DFT results

Within GW (G0W0 from PBE), Al$_{2}$AsSb (space group P$\bar{4}$m2) is found to have a computed lowest direct band-gap energy E$_{dir}$ of 1.390 eV.
Ni (nickel) (space group Fm$\bar{3}$m) was studied in rev-vdW-DF2, where its volume equals 10.6 Å³/atom. Experimentally, it has a volume of 10.94 Å³/atom (293 K, diffraction).